{"compound": "Ni3Cu3Sn2", "space_group": "Pmm2, No. 25", "system": "ε_[001] = +1.2%, uniaxial", "method": "SevenNet-0 (machine-learned potential)", "volume [Å³/atom]": 13.5}
{"compound": "In3GaO6", "space_group": "R3, No. 146", "system": "sheared by +2.25% between the [0001] and [11-20] axes", "method": "PBE", "electron band mass [m_e]": 0.15}
{"compound": "KMoS2", "space_group": "P-1", "system": "-2% uniaxial strain along [100]", "method": "PBE", "remark": "doubtful", "hole eff. mass (directional harmonic avg.) [m_e]": 2.177}
{"compound": "AuAgZn6", "space_group": "R-3m, No. 166", "method": "PET-OMAD-S (machine-learned potential)", "volume [Å³/atom]": 14.6}
{"compound": "ZrSi4C5", "space_group": "R3m", "method": "GFN1-xTB (tight binding)", "volume [Å³/atom]": 12.4}
{"compound": "CsNaCl2", "space_group": "R-3m, No. 166", "system": "+1.5% equibiaxial strain in (0001)", "method": "PBE", "lowest ω_opt(Γ) (< 0 if imaginary) [1/cm]": 65.84, "⟨ε∞⟩": 2.488}
{"compound": "B2 TiZn", "method": "MACE-MPA-0 (machine-learned potential)", "volume [Å³/atom]": 15.5}
{"compound": "GaBN2", "space_group": "Pmm2, No. 25", "system": "pressure: 4.5 GPa", "method": "r²SCAN+rVV10", "volume [Å³/atom]": 10.2}
{"compound": "MgCd2PAs", "space_group": "P3m1, No. 156", "method": "PBEsol", "volume [Å³/atom]": 20.9}
{"compound": "GeSc2Te4", "space_group": "R3m, No. 160", "method": "rev-vdW-DF2", "ΔEf [eV atom⁻¹]": -0.87}
{"compound": "SrCaHf2O6", "space_group": "Amm2, No. 38", "method": "PBE", "electron band mass [m_e]": 0.66}
{"compound": "TiNbGe4", "space_group": "F222, No. 22", "system": "-3% equibiaxial strain in (001)", "method": "PBEsol", "DOS near EF (about ±0.2 eV) [states/eV per atom]": 0.328, "ΔE vs. the undeformed cell [meV per atom]": 25.71, "mean in-plane stress σ∥ (positive = tensile) [GPa]": -8.922}
{"compound": "Ga2AlP2As", "space_group": "P3m1, No. 156", "method": "PBE", "elastic constant C13 [GPa]": 33.72, "elastic constant C33 [GPa]": 152.3, "elastic constant C44 [GPa]": 40.87, "Poisson's ratio (Voigt–Reuss–Hill average)": 0.238, "Vickers hardness (empirical model) [GPa]": 7.012, "polycrystalline longitudinal elastic wave velocity vl [km/s]": 5.915}
{"compound": "LiAuI4", "space_group": "P21/c, No. 14", "system": "+1.5% equibiaxial strain in (001)", "method": "PET-OMAD-S+D3(BJ) (machine-learned potential)", "volume [Å³/atom]": 29.7, "measured": "unstrained LiAuI4 (P21/c): volume = 33.09 Å³/atom (diffraction)"}
{"compound": "CrF2 (chromium(II) fluoride)", "space_group": "P42/mnm, No. 136", "method": "PBE", "remark": "not the ground state", "length of lattice vector a [Å]": 4.666, "unit cell dimension c [Å]": 3.541, "mass density [g/cm³]": 3.876, "mean nearest-neighbor separation [Å]": 1.979, "measured": "CrF2 (P21/c): density = 3.79 g/cm³ (298 K)"}
{"compound": "Li4Fe4As3Bi", "space_group": "P4mm, No. 99", "system": "ε_[001] = -1.6%, uniaxial", "method": "PBEsol", "DOS near EF (about ±0.4 eV) [states/eV per atom]": 0.665}
{"compound": "L12-ordered Fe3Pd", "system": "ferromagnetic", "method": "PBE", "DOS near EF (about ±0.4 eV) [states/eV per atom]": 1.083, "degree of spin polarisation around EF [%]": -64.80, "largest local magnetic moment (spin contribution) [μ_B]": 2.736}
{"compound": "SrAl2TiO6", "space_group": "R32", "system": "at 12 GPa", "method": "PBE0", "calculated energy gap [eV]": 3.98}
{"compound": "GaAlAsSb", "space_group": "P3m1", "system": "on the lattice of GaAlPSb", "method": "r²SCAN", "elastic constant C33 [GPa]": 158.7, "elastic constant C44 [GPa]": 30.46, "Poisson's ratio (Voigt–Reuss–Hill average)": 0.290, "polycrystalline longitudinal elastic wave velocity vl [km/s]": 5.136, "polycrystalline shear wave velocity [km/s]": 2.793, "Debye temperature ΘD from the average sound velocity [K]": 319.7}
{"compound": "Li3In", "space_group": "Fm-3m, No. 225", "system": "cell parameters taken from Li3Hg", "method": "PET-OMat-S (machine-learned potential)", "lowest ω_opt(Γ) (< 0 if imaginary) [1/cm]": 211.0}
{"compound": "Zr3Si3N8", "space_group": "R3", "system": "+2.4% biaxial strain in the (0001) plane, other dimensions held", "method": "LDA", "calculated lowest direct bandgap [eV]": 2.324}
{"compound": "BaCa2P2", "space_group": "Cmc21, No. 36", "method": "PBEsol", "calculated energy gap [eV]": 0.71}
{"compound": "Cd6Se5Te", "space_group": "R3, No. 146", "method": "PET-OMAD-S (machine-learned potential)", "lowest ω_opt(Γ) (< 0 if imaginary) [1/cm]": 30.86}
{"compound": "InAlNSb", "space_group": "P3m1", "method": "LDA", "DOS near EF (about ±0.2 eV) [states/eV per atom]": 0.230}